Simulation summary

tetragonal SrCaZrTiO6 (space group P-42_1m, No. 113)
functional: MACE-MPA-0 (machine-learned potential)
energy relative to the I-4 order: 2.789 meV/atom

ZrAsBr, ultrathin sheet
functional: PBE0@PBE
theoretical smallest direct gap: 3.199 eV

beta-GaSe (space group P63/mmc)
functional: HSE06@PBE
theoretical smallest direct gap: 1.600 eV
experimental value: smallest direct gap = 1.97 eV (powder, diffuse reflectance)

trigonal HfW4NbC6 (space group P3m1, No. 156)
functional: DFT (PBEsol)
density: 13.99 g/cm³
mean distance to the nearest neighbour: 2.183 Å
lattice constant a: 3.115 Å
lattice constant c: 15.24 Å
mean distance from the W site to its 6 nearest neighbours: 2.182 Å

monoclinic Au2HfS3 (space group Cc, No. 9)
functional: PET-OMat-S (machine-learned potential)
remark: without LO-TO splitting
top optical phonon: 400 cm-1

monoclinic ordered GaP0.5As0.5 (space group Cm, No. 8), -3% (100) biaxial strain, out-of-plane dimension fixed
functional: DFT-LDA
mean electron mass: 0.34 m_e

NbSe2, ultrathin sheet, uniaxial ΔL/L_0 = -1.2% along the in-plane direction orthogonal to a shortest lattice vector
functional: revPBE
work function: 5.43 eV

brookite TiO2 (space group Pbca, No. 61), +1% (001) biaxial strain, out-of-plane dimension fixed
functional: RPBE
hole mass (harmonic mean over directions): 1.546 m_e
experimental value: unstrained TiO2 (anatase, I41/amd): hole mass = 0.8 m_e (298 K)

Bi2Sr2MgCu2O8 (space group I4/mmm), at 6 GPa
functional: PBE+D3(BJ)
remark: doubtful
density of states within about 0.4 eV of the Fermi level: 0.161 states/eV per atom

trigonal ordered Sn0.75Si0.25 (space group P3m1, No. 156)
functional: DFT (PBE)
volume: 32.0 Å³/atom

Sn3N4 (space group P31c), +2.4% uniaxial strain along [1-100]
functional: SevenNet-l3i5 (machine-learned potential)
energy relative to the unstrained cell: 3.675 meV/atom
uniaxial stress, positive in tension: 2.864 GPa

orthorhombic P2TeO8 (space group Pnnm, No. 58)
functional: DFT (PBE)
lattice constant a: 7.040 Å
lattice constant b: 7.757 Å
lattice constant c: 5.206 Å
density: 3.710 g/cm³
mean distance to the nearest neighbour: 1.585 Å
shortest distance from O to its first shell of neighbours: 1.457 Å